First-principles data

## ZrS2 (P42/nmc)
PBEsol results
mean atomic volume: 20.0 Å^3/atom

## In3AlGa2P6 (P31m), +2% biaxial strain in the (0001) plane, other dimensions held
PBE+D4 results
calculated minimum vertical band gap: 0.824 eV

## InAl2N3 (Cm), +1.6% biaxial strain in the (100) plane, other dimensions held
PET-OMat-S+D3(BJ) (machine-learned potential) results
ΔE vs. the undeformed cell: 7.477 meV/atom
average of the two in-plane principal stresses (tension taken as positive): 6.016 GPa

## In2O3 (C2/m), +2% biaxial strain in the (100) plane, other dimensions held
r2SCAN results
electron effective mass: 0.17 m0
experiment: unstrained In2O3 (cubic, Ia-3): electron mass = 0.3 m_e

## Mg2HfTiO6 (Fm-3m)
r2SCAN results
ρ_calc: 5.100 g/cm3
avg. NN distance rNN: 2.095 Å
a: 7.847 Å
average distance from the Mg site to its 12 nearest neighbors: 2.775 Å

## PdRuSi2 (P21/m)
PBE results
ρ_calc: 7.676 g/cm3
avg. NN distance rNN: 2.436 Å
a: 5.662 Å
lattice parameter b: 3.115 Å
c-axis lattice parameter: 6.468 Å
β (conventional cell): 90.49 deg

## Hg5S3Se2 (I-4m2)
PBEsol results
E_form: -0.20 eV/atom

## CaSrMn2O6 (P4/mmm)
PBE results
remark: not the ground state
magnetic moment per atom: 0.60 μ_B/atom

## ordered W0.5Mo0.5N (Pmm2), -2.4% uniaxial strain along [001]
PBEsol results
mean atomic volume: 9.9 Å^3/atom

## Sc3YAl2N6 (C2/m)
r2SCAN results
remark: doubtful
mean electronic dielectric constant ε∞: 8.218

## Rb2HgF4 (I4/mmm), at 0.5 GPa
r2SCAN results
a: 4.567 Å
c-axis lattice parameter: 13.73 Å
ρ_calc: 5.192 g/cm3
avg. NN distance rNN: 2.383 Å
shortest bond length from Hg to its first coordination sphere: 2.256 Å
distance from Hg to its farthest first-shell neighbor: 2.283 Å
experiment: Rb2HgF4 (I4/mmm) at ambient pressure: a = 4.556 Å (single crystal, single-crystal diffraction)

## CdZn2Te3 (C2221), +1.5% biaxial strain in the (100) plane
r2SCAN results
a: 6.168 Å
lattice parameter b: 19.00 Å
c-axis lattice parameter: 6.348 Å
ρ_calc: 5.589 g/cm3
avg. NN distance rNN: 2.693 Å
shortest bond length from Zn to its first coordination sphere: 2.662 Å